Calculated properties

We ran DFT (LDA) on HfW3O8 (P2/m, #10) and found that its density of states within about 0.4 eV of the Fermi level is 0.368 states/eV per atom.
We ran DFT-PBEsol on Pb2ZrSnO6 (Amm2, #38) ((001)-plane biaxial strain: -1%) and found that its calculated band gap is 2.28 eV.
When TiSn2Se6 (R-3, #148) ((0001)-plane biaxial strain: -0.5%) is calculated with PBE+D3(BJ), the volume is 23.8 Å³ per atom.
When ScInAlN3 (P3m1, #156) ((0001)-plane biaxial strain: +1%) is calculated with DFT-PBEsol, the energy relative to the unstrained cell is 3.065 meV/atom and the mean in-plane stress, positive in tension is 4.744 GPa.
When a free-standing 2D crystal of ordered In0.5Ga0.5S0.5Se0.5 is calculated with DFT-HSE06, the calculated band gap is 2.53 eV.
When CuF (P6_3mc, #186) is calculated with LAK, the calculated band gap is 0.42 eV.
When In4NPSb2 (R3m, #160) is calculated with PET-OMat-S (machine-learned potential), the elastic constant C44 is 9.92 GPa, the Poisson's ratio (Hill average) is 0.414, the longitudinal speed of sound in a polycrystal is 3.183 km/s, the transverse speed of sound in a polycrystal is 1.217 km/s and the elastic Debye temperature is 134.8 K.
When CrTiHfN3 (I4mm, #107) is calculated with BLYP, the net moment is 0.40 μB per atom.
As measured, SiC (P63mc) has a band gap of 3.0 eV (6H, indirect). We ran PBE0 on 6H-SiC and found that its calculated band gap is 3.71 eV.
We ran PET-MAD-S 1.6+D3(BJ) (machine-learned potential) on ordered Hf0.5Zr0.5SSe (Cm, #8) and found that its volume is 23.9 Å³ per atom.
Measurements on unstrained SnO (P4/nmm) find a smallest direct gap of 2.27 eV. We ran PBE0@PBE on SnO (Pmn21) (-1% uniaxial strain along [001]) and found that its calculated smallest direct gap is 3.225 eV.
When a free-standing 2D crystal of InSbSeTe2 is calculated with DFT-PBE (remark: doubtful), the ionization potential is 5.38 eV.
When Cd6ZnSTe6 (Cm, #8) ((100)-plane biaxial strain: +0.5%) is calculated with DFT-PBEsol, the volume is 31.9 Å³ per atom.
Experiment gives Ge (Fd-3m) a shear modulus of 55.3 GPa, a Young's modulus of 141 GPa (orientation average), a C11 of 128.4 GPa (diamond, 298 K), a C12 of 47.9 GPa (single crystal, 293 K, ultrasonic), a C44 of 67.1 GPa (single crystal, 298 K) and a Poisson's ratio of 0.26 (diamond, 300 K). When diamond-cubic Ge is calculated with MACE-MPA-0 (machine-learned potential), the shear modulus (Hill average) is 42.40 GPa, the Young's modulus (Hill average) is 106.7 GPa, the elastic constant C11 is 112.2 GPa, the elastic constant C12 is 53.99 GPa, the elastic constant C44 is 54.55 GPa and the Poisson's ratio (Hill average) is 0.258.
When Zr2Ir (I4/mcm) is calculated with DFT (LDA), the volume is 19.2 Å³ per atom.
When Na3VP2O8 (C2/c) is measured, a = 9.091, b = 5.035, c = 13.862 Å (powder, joint X-ray and neutron Rietveld refinement, on the paper's own axes). When Na3VP2O8 (C2/c, #15) is calculated with PBE+U, the lattice constant a is 9.285 Å, the lattice constant b is 5.072 Å, the lattice constant c is 14.09 Å and the β of the conventional cell is 91.80 °.